compound	space group	system	functional	remark	result	measured
Ba<sub>2</sub>Pt<sub>2</sub>RhAuB<sub>4</sub>	#21	-	DFT (PBEsol)	-	elastic Debye temperature 284.8 K	-
InAl<sub>3</sub>P<sub>2</sub>Sb<sub>2</sub>	#160	biaxially strained by +1% in the (0001) plane	r²SCAN0	-	calculated band gap 2.04 eV	-
Rb2AgInBr4	P2/m	-	DFT (PBEsol)	-	calculated band gap 2.42 eV	-
CuIn<sub>3</sub>P<sub>2</sub>Se<sub>2</sub>	#115	-	PET-OMAD-S (machine-learned potential)	-	shear modulus (Hill average) 25.45 GPa; Young's modulus (Hill average) 67.17 GPa; elastic constant C11 105.2 GPa; elastic constant C12 31.27 GPa; elastic constant C13 51.34 GPa; elastic constant C33 80.44 GPa	-
VNi2Al	Fm-3m	-	DFT (PBEsol)	-	energy of formation -0.40 eV/atom	-
HgMg<sub>2</sub>SSe<sub>2</sub>	#156	-	HSE06 hybrid DFT	-	mean electron mass 0.15 m_e	-
Sc2InAlN4	P2/m	+1.2% uniaxial strain along [100]	GW (G0W0@r²SCAN)	-	calculated smallest direct gap 2.794 eV	-
Be2Al2Si2P5N	P1	-3.6% uniaxial strain along [100]	SevenNet-l3i5 (machine-learned potential)	-	energy relative to the unstrained cell 5.510 meV/atom; uniaxial stress, positive in tension -3.014 GPa	-
CsRb<sub>3</sub>I<sub>8</sub>	#8	-	PET-OMAD-S (machine-learned potential)	without LO-TO splitting	top optical phonon 156 cm-1	-
TaBiV<sub>2</sub>O<sub>10</sub>	#38	-	r2SCAN meta-GGA	doubtful	hole mass (harmonic mean over directions) 1.836 m_e	-
La<sub>2</sub>AsTe	#160	-	SCAN+rVV10	-	density of states within about 0.2 eV of the Fermi level 0.634 states/eV per atom; mean Fermi velocity 3.206 10⁵ m/s	-
CaAl<sub>2</sub>SnO<sub>6</sub>	#146	-	r²SCAN+D3(BJ)	-	energy of formation -2.88 eV/atom	-
Ca<sub>2</sub>SbN<sub>3</sub>	#15	-	DFT-LDA	doubtful: it includes the strain energy of another functional's geometry	energy of formation -0.97 eV/atom	-
CuInGeO<sub>4</sub>	#82	-	MACE-MPA-0 (machine-learned potential)	-	volume 15.3 Å³/atom	-
half-Heusler TiRhSb	-	-	DFT (PBEsol)	-	volume 18.6 Å³/atom	-
TiNb<sub>3</sub>	#129	-	PET-MAD-S 1.6 (machine-learned potential)	-	lowest optical phonon at the zone centre (negative if imaginary) 37.79 cm⁻¹	-
ScAu2Sn	I4/mmm	-	DFT (PBEsol)	-	resistivity times mean free path, ρλ (along c) 11.81 10⁻¹⁶ Ω m²	-
Ta3Ti3N4	P4mm	on the lattice of Ta3W3N4	DFT (PBEsol)	-	density of states within about 0.2 eV of the Fermi level 0.472 states/eV per atom	-
K<sub>2</sub>CN<sub>2</sub>	#12	-	r2SCAN meta-GGA	-	volume 17.9 Å³/atom	-
RuPtCuAl<sub>3</sub>	#38	-	DFT (PBEsol)	-	longitudinal speed of sound in a polycrystal 5.426 km/s; transverse speed of sound in a polycrystal 2.848 km/s; elastic Debye temperature 395.6 K	-
ZnSiO<sub>3</sub>	#167	-	r2SCAN meta-GGA	-	volume 10.7 Å³/atom	ZnSiO3 (C2/c): volume 11.05 Å³/atom (diffraction)
Sr<sub>2</sub>RuAlO<sub>6</sub>	#225	-	SCAN+rVV10	not the ground state	calculated band gap 0.54 eV	-
KTlLi<sub>3</sub>I<sub>5</sub>	#8	-	DFT (PBEsol)	-	mean electronic relative permittivity 4.125; long-wavelength refractive index (mean over directions) 2.031	-
HfWGa	#74	-	r2SCAN meta-GGA	-	density 13.79 g/cm³; mean distance to the nearest neighbour 2.777 Å; lattice constant a 5.245 Å; lattice constant b 5.282 Å; lattice constant c 7.509 Å; mean distance from the W site to its 6 nearest neighbours 2.643 Å	-
WCrB2	Amm2	-	TPSS	-	density of states within about 0.2 eV of the Fermi level 0.550 states/eV per atom; mean Fermi velocity 4.260 10⁵ m/s	-
NiO	#131	-	SevenNet-0 (machine-learned potential)	-	lowest optical phonon at the zone centre (negative if imaginary) -270.6 cm⁻¹	-
Ag<sub>3</sub>SeF<sub>2</sub>	#71	-	HSE06 hybrid DFT	-	energy of formation -0.75 eV/atom	-
LiIrTe<sub>2</sub>	#166	-	BEEF-vdW	-	hole mass (harmonic mean over directions) 0.578 m_e; shear modulus (Hill average) 20.84 GPa; Young's modulus (Hill average) 54.22 GPa; elastic constant C11 113.8 GPa; elastic constant C12 43.21 GPa	-
YCs<sub>2</sub>BiSeS<sub>3</sub>	#6	-	PET-OMAD-S (machine-learned potential)	-	energy of formation -1.34 eV/atom	-
In<sub>3</sub>GaSb<sub>2</sub>As<sub>6</sub>	#156	constrained to the In<sub>3</sub>GaAl<sub>2</sub>As<sub>6</sub> lattice	r2SCAN meta-GGA	-	lowest optical phonon at the zone centre (negative if imaginary) -52.00 cm⁻¹	-
WMn<sub>2</sub>Pt	#123	uniaxial [110] strain of +1.6%	DFT (PBEsol)	-	volume 13.0 Å³/atom	-
CdHg<sub>2</sub>Te<sub>2</sub>Se	#36	-	DFT (PBEsol)	-	calculated band gap 0.00 eV	-